At the TM level, W₂TaAl (#131) shows a volume per atom of 15.9 Å3/atom.

According to evGW0@r2SCAN, Be₃ZnSe₃Te (#6) has a calculated Eg^dir of 3.296 eV.

At the DFT-HSE06 level, ScZrZn₂ (#123) shows a volume per atom of 18.6 Å3/atom.

At the DFT-HSE06 level, copper aluminium disulphide (CuAlS₂) (#166) shows a volume per atom of 18.6 Å3/atom. Experiment gives CuAlS2 (I-42d) a volume of 18.57 Å³/atom (diffraction).